First-principles data

Sc17CO6N10 (C2/m) by PBEsol → net spin moment 0.0 Bohr magnetons per atom
Mo2AsTe4 (R-3m, No. 166) by r2SCAN+rVV10 → net spin moment 0.0 Bohr magnetons per atom
CdAgRbTe2 (Pnma, No. 62), (001) facet by r2SCAN+rVV10 → surface energy γ 0.3 J m-2
WTiBiO6 (R3, No. 146), pH: 7 by a Pourbaix diagram (r2SCAN, with tabulated energies of ions and oxides) → aqueous decomposition free energy ΔG_pbx at 1.23 V and pH 7 0.28 eV per atom, proportion of atoms other than O and H forming aqueous or gaseous species at 1.23 V and pH 7 17 %, volume ratio of oxygen-containing solid products to the parent phase at pH 7 and 1.23 V 0.8
Bi2P3N7 (P-42_1m, No. 113) by HSE06 → calculated bandgap 3.0 eV
CaO2 (calcium peroxide) (C2/c, No. 15) by HSE06 → calculated minimum vertical gap between the valence and conduction bands 5.33 eV
Ag3Cu3Pa4Ta2N12 (P-62m) by HSE06 → formation energy -0.9 eV per atom
Sr2NaSbS4 (Cm, No. 8) by r2SCAN+rVV10 → formation energy -1.6 eV per atom
Li4ZnP2 (I212121) by r2SCAN+rVV10 → formation energy -0.7 eV per atom
RuCrCa2O6 (P2_1/c, No. 14) by r2SCAN+U → net spin moment 0.0 Bohr magnetons per atom
V2PbBaCs2O8 (P2_1, No. 4), (010) facet by r2SCAN → surface energy γ 0.3 J m-2
RbKHfTaON3 (Pbca) by r2SCAN → net spin moment 0.0 Bohr magnetons per atom
In2BiS4 (P4/nnc, No. 126) by r2SCAN → static dielectric constant 15
ZrSc3N3 (I-43m, No. 217) by r2SCAN → net spin moment 0.0 Bohr magnetons per atom
SiPF7 (P2_13, No. 198), (311) facet by r2SCAN+rVV10 → surface energy γ 0.1 J m-2
Mn4RbO8 (C2/m, No. 12) by HSE06 → calculated minimum vertical gap between the valence and conduction bands 2.26 eV
ScY2Cs3Se3S3 (Cm, No. 8) by r2SCAN → density 4.43 g cm⁻³, energy relative to competing phases 18 meV per atom, cohesive energy per atom 4.58 eV per atom
Sc5LuTl2Te10 (Pm, No. 6) by HSE06 → calculated bandgap 1.1 eV
Be2B2O5 (P21) by r2SCAN → density 3.11 g cm⁻³, energy relative to competing phases 33 meV per atom, cohesive energy per atom 6.53 eV per atom
TaCdBa2O6 (Fm-3m, No. 225), (311) facet by r2SCAN+rVV10 → surface energy γ 1.1 J m-2
RaTlO3 (I4/mcm, No. 140) by r2SCAN → density 9.71 g cm⁻³, energy relative to competing phases 111 meV per atom, cohesive energy per atom 3.85 eV per atom, electronic density of states at the Fermi level N(E_F) 0.22 per eV per atom
Ta2Mo4C3N3 (Amm2) by r2SCAN → net spin moment 0.0 Bohr magnetons per atom
Hf6AlO9N3 (R3, No. 146) by r2SCAN → net spin moment 0.0 Bohr magnetons per atom
AlAs (aluminum arsenide) (P6_3mc, No. 186) by HSE06 → calculated bandgap 2.3 eV [experimental value: AlAs (F-43m): band gap = 2.16 eV (approximate)]
Fe2CoRh (Fm-3m) by r2SCAN → compression modulus 201 GPa
BaNbF7 (P21/m), gap: HSE06, wavelength: 589, thickness: 500 by r2SCAN+rVV10 with independent particles and HSE06's gap, at long wavelengths → static refractive index in the independent-particle approximation 1.60, Δn(ω→0) in the IPA 0.015
Pt2LaSr3Ba4 (C2, No. 5) by r2SCAN → average volume per atom 48 Å³ per atom
PdPtP4 (P21/c), (010) surface by r2SCAN+rVV10 → ionization potential (IP) 5.5 eV
Sc7Ti2TaN10 (C2/m) by r2SCAN, for the best-conducting or the mean polarisation → energy ħω_pl of the lowest plasma resonance (highest-conductivity or mean polarisation) 2.01 eV
Ga8NiCo (P4/mmm, No. 123), (110) facet, non-spin-polarized by r2SCAN → E_vac − E_F 4.3 eV
SnTi3O7 (P2_1/m, No. 11) by r2SCAN → formation energy -2.9 eV per atom
SnIn3Cu3Ni4Zr4 (R3m, No. 160) by HSE06 → average volume per atom 16 Å³ per atom